DFT results

W3Nb [P2/m, monoclinic] by DFT-PBEsol → ρ 16.66 g/cm^3, average nearest-neighbor distance 2.746 Å, lattice parameter a 2.752 Å, b-axis length 4.495 Å, c-axis length 5.276 Å, lattice angle β of the conventional cell 100.1 °
SnZrSr2O6 [P4/mcc, tetragonal] by SevenNet-l3i5 (machine-learned potential) → maximum phonon frequency at Γ (simulation cell) 775.6 cm⁻¹, relative energy vs. I4/m ordering 7.641 meV/atom
GeSi7 [R3, rhombohedral], ε_biax = -1% in the (0001) plane by DFT-PBEsol → atomic volume 18.1 Å³/atom
GeBi2Te4, sheet, +6% biaxial strain in its plane by DFT-r2SCAN (remark: doubtful) → work function Φ 5.76 eV
Zr2SrBaO6 [Pm, monoclinic], lattice fixed to that of BaSrTi2O6 by PW91 → theoretical band gap 3.64 eV
LuScTa2O8 [P2], +0.75% uniaxial strain along [001] by SevenNet-0 (machine-learned potential) → strain energy per atom 0.413 meV/atom, stress along the uniaxial loading direction (positive for tension) 1.441 GPa
CdZnTe2 [P3m1] by DFT-PBE → CBM effective mass 0.06 mₑ
AlBiFe2O6 [C2/m] by DFT-PBEsol (remark: not the ground state) → ρ 6.074 g/cm^3, average nearest-neighbor distance 1.827 Å, lattice parameter a 6.791 Å, b-axis length 6.056 Å, c-axis length 6.759 Å, lattice angle β of the conventional cell 119.2 °
alpha-TeO2 [P41212] by DFT-PBEsol → directional harmonic mean hole mass ⟨1/mh*⟩⁻¹ 1.716 mₑ
Te-I, +3.6% [0001] uniaxial strain by PBE+rVV10L → atomic volume 33.5 Å³/atom; vs lab value: unstrained Te (P3121): volume = 34.00 Å³/atom (diffraction)
pyrite PdSe2 by DFT-PBEsol → atomic volume 19.4 Å³/atom; vs lab value: PdSe2 (Pbca): volume = 21.20 Å³/atom (diffraction)
h-BN, +1.5% [1-100] uniaxial strain by rev-vdW-DF2 → theoretical band gap 3.42 eV; vs lab value: unstrained BN (h-BN, P63/mmc): band gap = 5.9 eV (approximate)
WMoO6 [P4/mmm, tetragonal], ε_biax = +1.5% in the (001) plane by DFT-PBEsol → atomic volume 14.0 Å³/atom
FePb2 [P42/mnm] by PET-OMat-S (machine-learned potential) → lowest zone-centre optic mode frequency (negative when imaginary) 19.26 cm⁻¹
Cr3KO8 [C2/m, monoclinic], -2% [001] uniaxial strain by DFT-PBEsol → atomic volume 14.6 Å³/atom; vs lab value: unstrained Cr3KO8 (C2/m): volume = 14.89 Å³/atom (diffraction)
zircon-type ZrSiO4 by DFT-PBE → lattice parameter a 6.679 Å, c-axis length 6.025 Å, ρ 4.531 g/cm^3, average nearest-neighbor distance 1.725 Å, d_min(Si–first shell) 1.639 Å, longest Si bond length in the first coordination shell 1.639 Å; vs lab value: a = 6.621, c = 5.988 Å (diffraction), density = 4.56 g/cm³ (tetragonal, 293 K)